Computed values

1. FeAs2 [Pnnm], (100) surface, 7.9 Å film: PBE0 calculated band gap 0.42 eV; vs measured: bulk FeAs2 (marcasite/loellingite type, Pnnm): band gap = 0.2 eV (300 to 550 K, thermal gap, from slope Eg/2kT, resistivity vs temperature)
2. Y2ZrSiO7 [Cm]: HSE06@PBE calculated band gap 6.43 eV
3. antifluorite Li$_{2}$S(111) surface, 9.9 Å thick: HSE03 calculated band gap 4.19 eV
4. TiRuO$_{4}$(010) surface [Cmmm, orthorhombic], 9.9 Å thick: r²SCAN calculated band gap 0.00 eV
5. chalcopyrite CuGaSe$_{2}$(110) surface, 3.9 Å thick: HSE06 calculated band gap 2.85 eV; vs measured: bulk CuGaSe2 (chalcopyrite, I-42d): band gap = 1.7 eV
6. alpha-MgCl$_{2}$: LDA calculated band gap 4.80 eV; vs measured: band gap = 9.2 eV
7. ilmenite MgSnO$_{3}$(0001) surface, 4.7 Å thick: LDA calculated band gap 3.09 eV; vs measured: MgSnO3 (phase not stated): optical gap = 3.38 eV (film, direct allowed, spray-deposited from 1:1 Mg:Sn solution, annealed at 500 C, Tauc plot)
8. Ta$_{3}$Nb$_{2}$VN$_{6}$ [P3, trigonal]: LDA calculated band gap 0.00 eV
9. β-Si$_{3}$N$_{4}$: vdW-DF-cx calculated band gap 4.15 eV; vs measured: Si3N4 (amorphous): band gap = 5.0 eV (298 K)
10. AgCuS [Cmcm, orthorhombic]: LAK calculated band gap 0.61 eV; vs measured: AgCuS (room-temperature orthorhombic (beta), Cmc21): band gap = 1.25 eV (powder, 300 K, diffuse reflectance)
11. TaNbC$_{2}$(100) surface [C2/m, monoclinic], 17.8 Å thick: RPBE calculated band gap 0.00 eV
12. Rb$_{2}$HfI$_{2}$Cl$_{4}$ [I4/mmm, tetragonal]: r²SCAN+D3(BJ)-ATM calculated band gap 3.53 eV
13. half-Heusler NiMnSb [F-43m], (110) surface, 4.1 Å film: LDA calculated band gap 0.00 eV; vs measured: bulk NiMnSb (C1_b half-Heusler, F-43m): band gap = 0 eV (metallic, no gap)
14. ε-GaTe [P-6m2], sheet, 2 layers: PBEsol+D3 calculated band gap 0.95 eV; vs measured: GaTe (C2/m): band gap = 1.67 eV (nanostructure, 4 layers, room-temperature photoluminescence peak)
15. CdZnS$_{2}$(11$\bar{2}$0) surface [P3m1, trigonal], 6.0 Å thick: HSE06@PBE calculated band gap 3.20 eV
16. Zr$_{2}$Ti$_{2}$NbN$_{5}$ [Immm, orthorhombic]: r²SCAN calculated band gap 0.00 eV
17. AsP(11$\bar{2}$0) surface [R3m, rhombohedral], 16.3 Å thick: LDA calculated band gap 0.00 eV; vs measured: bulk P0.5As0.5 (alloy, Cmce): band gap = 0.26 eV (absorption edge from polarised infrared reflection)
18. InAlO$_{3}$(11$\bar{2}$0) surface [R3m, rhombohedral], 9.8 Å thick: HSEsol calculated band gap 2.71 eV
19. 6H-CdI$_{2}$ [P3m1, trigonal], 2D form, 4-layer: HSE06 calculated band gap 3.26 eV; vs measured: CdI2 (P63mc): band gap = 3.2 eV (an indirect gap, at an unstated temperature, by optical absorption, on a single crystal)
20. KAg$_{3}$ [Pm$\bar{3}$m, cubic]: RPBE calculated band gap 0.00 eV
21. ZrGeO$_{4}$, (001)-oriented film, around 10 Å in thickness: AM05 calculated band gap 3.74 eV
22. alpha-MoO$_{3}$ [Pnma, orthorhombic], 2D form, 2-layer: PBE0@PBE calculated band gap 3.95 eV; vs measured: bulk MoO3 (Pnma): band gap = 2.9 eV (direct)
23. h-BN-type MgO(11$\bar{2}$0) surface, 7.0 Å thick: HSE06@PBE calculated band gap 4.53 eV; vs measured: bulk MgO (Fm-3m): band gap = 8.0 eV (probably optical gap)
24. FeNiB$_{2}$ [Pmn2$_{1}$, orthorhombic]: WC calculated band gap 0.00 eV